Simulation summary

* Ga3AlAs3Sb in R3m, +1.2% shear strain between [0001] and [1-100]: HSE06 calculated band gap 0.67 eV
* Rb4Li2BiSb in Amm2, +1.5% uniaxial deformation along [001]: HSE12 calculated band gap 1.20 eV
* SrYAl4 in I-4m2: HISS calculated band gap 0.00 eV
* NbTi2 in Fd-3m: optB88-vdW calculated band gap 0.00 eV; vs measured: NbTi2 (phase not stated): band gap = 0 eV (a metal, no gap)
* Mo2Ge in P-31m: LDA calculated band gap 0.00 eV
* CsKCd2SPo2 in Cm, +3.6% biaxial strain in the (001) plane: r²SCAN calculated band gap 1.32 eV
* Au2InGaSeTe3 in P1, 6 GPa: PBEsol calculated band gap 0.24 eV
* alpha-Zn2V2O7, -1.5% uniaxial deformation along [001]: HSE06 calculated band gap 4.25 eV
* FeSi-type RuSi in P2_13: TPSSh calculated band gap 0.63 eV; vs measured: band gap = 0.31 eV (activated resistivity)
* NiPb4 in Fmmm: HSE06 calculated band gap 0.00 eV
* ScZr4Zn in Cmmm, on the lattice of ScZr4Mg: PBEsol calculated band gap 0.00 eV
* PS in C2/c, at 3 GPa: HLE16 calculated band gap 2.18 eV
* CsNaOsO4 in I-4: PBEsol calculated band gap 1.19 eV
* Ge5Si in P3m1, +1.6% uniaxial deformation along [0001]: GLLB-SC calculated band gap 0.46 eV
* B1 MgO: DD-r2SCANH calculated band gap 8.62 eV; vs measured: band gap = 7.83 eV
* LaRuIn5 in P4/mmm: HISS+SOC calculated band gap 0.00 eV
* beta-MoSi2 in P6222, -1.2% biaxial strain in the (10-10) plane: B1WC calculated band gap 0.69 eV
* MgZrCuZn in F-43m: HSE06 calculated band gap 0.00 eV
* KZn2BO3Br2 in R32: MS1 calculated band gap 4.17 eV; vs measured: optical gap = 6.01 eV (UV absorption edge)
* hexagonal CdSe, (11-20) in-plane biaxial strain of -1.5%: DD-RSH-CAM calculated band gap 1.73 eV; vs measured: unstrained CdSe (P63mc): band gap = 1.7 eV (bulk)
* RbO2Cl in Cmcm, [001], [100] shear strain component = +3.6%: HSE06 calculated band gap 4.29 eV
* In6P3BiSb2 in P3m1: HSE06 calculated band gap 0.00 eV
* beta-BeO, (110) in-plane biaxial strain of +4.5%: PBEsol calculated band gap 6.24 eV; vs measured: unstrained BeO (P63mc): band gap = 10.6 eV
* K2SrSnTe4 in I-42m, +0.75% uniaxial strain along [100]: HSE06 calculated band gap 1.75 eV